According to WC, CuIrNbRu (#47) (+2.4% biaxial strain in the (001) plane) has a density of states N(E) averaged over approximately EF ± 0.2 eV of 0.918 states/eV per atom and a Fermi velocity averaged over the Fermi surface of 2.931 10⁵ m/s.

At the OFR2 level, Cl2F6Os (#148) shows a spin polarisation of the electronic states near the Fermi level of 99.15 % and a maximum site-projected spin moment of 1.577 Bohr magnetons.

At the HSE level, Rb3Se3TaTe (#36) shows a lattice constant a of 10.88 Å, a lattice parameter b of 13.12 Å, a unit-cell parameter c of 8.769 Å, a ρ_calc of 4.257 g/cm^3 and a mean distance to the closest neighbouring atom of 2.818 Å.

According to r²SCAN, Ca3Pd8Pt (#166) has a compression modulus of 122 GPa.

According to SOGGA11, LaMn2O7Sr2 (#107) (spins alternating (100) planes) has a magnetization M of 0.00 μB/atom.

According to GGA-PBEsol, CaO8Pd4 (#166) (on the lattice of BaPd4O8) has a density of states N(E) averaged over approximately EF ± 0.4 eV of 0.709 states/eV per atom.

At the HSE level, STaTe3Ti (#156) shows a density of states N(E) averaged over approximately EF ± 0.2 eV of 0.521 states/eV per atom.

According to r²SCAN, CdMnS2 (R3m) (remark: not the ground state) has a ΔEf of -0.93 eV atom⁻¹.

According to r²SCAN, NbSi4Ti2V (#47) (-4.5% biaxial strain in the (010) plane) has a distance from Si to its farthest first-shell neighbor of 2.932 Å and a strain component in the direction normal to (010) of 4.033 %.

According to SOGGA, Au2Ti (#139) (+1.5% biaxial strain in the (110) plane) has a magnetization M of 0.10 μB/atom.

At the WC level, Al4As3P (#38) shows a reciprocal of the direction-averaged inverse hole effective mass of 0.254 m₀, a polycrystalline shear modulus in the Voigt-Reuss-Hill approximation of 40.91 GPa, an aggregate Young's modulus Y (VRH) of 104.1 GPa, a VRH Poisson's ratio of 0.272 and an empirically predicted hardness HV of 6.178 GPa.

At the r²SCAN level, As3Ga4Sb (#8) (+3% uniaxial strain along [001], other dimensions held) shows a mean distance to the closest neighbouring atom of 2.501 Å, a distance from gallium to the closest atom in its first coordination shell of 2.476 Å and a distance from Ga to its farthest first-shell neighbor of 2.638 Å.

According to HSE, As3Ga5NSb (#160) has a density of states N(E) averaged over approximately EF ± 0.2 eV of 0.060 states/eV per atom.

According to GGA-PBEsol, Y2Pd2O5 (P42/m) has a c13 of 108.2 GPa, a c33 of 333.7 GPa, a c44 of 34.35 GPa, a VRH Poisson's ratio of 0.355, a polycrystalline longitudinal elastic wave velocity vl of 5.640 km s⁻¹ and a speed of sound (shear waves, polycrystal) of 2.673 km s⁻¹.

According to HSE, HfSnTe6Zr (#156) (+1.6% biaxial strain in the (11-20) plane) has a density of states N(E) averaged over approximately EF ± 0.2 eV of 0.105 states/eV per atom.

According to r²SCAN, F5SnV (#71) (spins alternating (110) planes) (remark: doubtful: the cells may be in different spin or electronic states, so their differences needn't come from the stated change) has a calculated bandgap of 1.06 eV.

At the GGA-PBEsol level, B6CaCrV (#44) (+1.6% biaxial strain in the (001) plane) shows a density of states N(E) averaged over approximately EF ± 0.2 eV of 0.399 states/eV per atom, an energy relative to the unstrained structure of 6.290 meV atom⁻¹ and an average in-plane stress (tensile positive) of 6.585 GPa.

According to r2SCAN+D3(BJ), Ti5C4O (R-3m) has a calculated bandgap of 0.00 eV.

According to PET-OMat-S (machine-learned potential), hexagonal Ga2S3 has an atomic volume of 22.9 Å^3/atom. As measured, Ga2S3 (Cc) has a volume of 21.34 Å³/atom (294 K, diffraction).

At the MN12-SX level, Zn4GeSb3 (Pm-3m) (on the lattice of Au4GeSb3) shows a density of states N(E) averaged over approximately EF ± 0.2 eV of 0.399 states/eV per atom.

According to GGA-PBEsol, AgCaLa (#107) (on the lattice of CaLaZn) has a Debye temperature from elastic constants of 194.5 K.

According to HSEsol, MgVBr6 (R-3) (remark: doubtful: the run may have ended in a false, metastable or unconverged electronic or spin state) has a maximum site-projected spin moment of 1.650 Bohr magnetons.

According to HISS, GeMnSr (#129) has a calculated bandgap of 0.00 eV.

At the EAM (force field) level, CuFe2Zr3 (#65) shows a lowest zone-center optical phonon frequency (negative if imaginary) of 68.65 cm⁻¹.

According to GGA-PBEsol, AsPuTe (#129) has a ΔEf of -0.99 eV atom⁻¹.

According to r²SCAN, Al3NiZr2 (#166) has a density of states N(E) averaged over approximately EF ± 0.2 eV of 0.847 states/eV per atom.

According to GGA-PBEsol, hexagonal LiO (P63/mmc) (started as P63/mmc) has a c33 of 181.4 GPa, a c44 of 39.04 GPa, a VRH Poisson's ratio of 0.222, a polycrystalline longitudinal elastic wave velocity vl of 7.944 km s⁻¹, a speed of sound (shear waves, polycrystal) of 4.750 km s⁻¹ and a Debye temperature from elastic constants of 782.8 K.

According to LDA, YNbSe4 (I41/a) has a calculated Eg^dir of 0.350 eV.

At the GGA-PBEsol level, alpha′-Ag3In shows an atomic volume of 17.7 Å^3/atom. Experiment gives it a volume of 17.79 Å³/atom (diffraction).

At the PET-OMAD-S (machine-learned potential) level, AgMgPt3Si (#160) shows a compression modulus of 171 GPa.

At the GGA-PBEsol level, Al3Sc2Ti2W (#119) shows a density of states N(E) averaged over approximately EF ± 0.2 eV of 0.596 states/eV per atom.

At the GGA-PBEsol level, CrPd9Sc2 (#123) shows a magnetization M of 0.18 μB/atom.